crystal, symmetry, experiment, theory, volume [Å³ per atom]
P4ScY3, "R-3m, rhombohedral", -, r²SCAN, 21.9
Fe14O19(OH)4, C2, -, r2SCAN+U+rVV10, 10.1
AuFeNi2, "P4/mmm, tetragonal", -, r²SCAN, 12.7
F23H6Li6O3V3Zn, "R3, rhombohedral", -, HSE06, 25.7
Ti3ZnC2, P63/mmc, -, r²SCAN, 12.6
CuO, "Cccm, orthorhombic", CuO (C2/c): volume 9.85 Å³/atom (diffraction), HSEsol, 9.5
crednerite CuMnO2, -, volume 11.38 Å³/atom (diffraction), r²SCAN, 11.4
BeFeSi, "P4/nmm, tetragonal", -, r²SCAN, 11.4
Cu5AlTe4, P-42m, -, r²SCAN, 22.4
ScIn5O4, P-3, -, r²SCAN, 17.1
La4O5, "P-3m1, trigonal", -, r²SCAN, 19.6
FeO5PdSb, "P2/m, monoclinic", -, r2SCAN+U+rVV10, 11.3
B5AsN4, P21, -, r2SCAN+rVV10, 9.7
BiLaTi, "P4/nmm, tetragonal", -, r²SCAN, 27.8
Zn2AlO2(AsO4), Cm, -, r2SCAN+rVV10, 10.2
Tl2InTaS5, P-1, -, r²SCAN, 27.1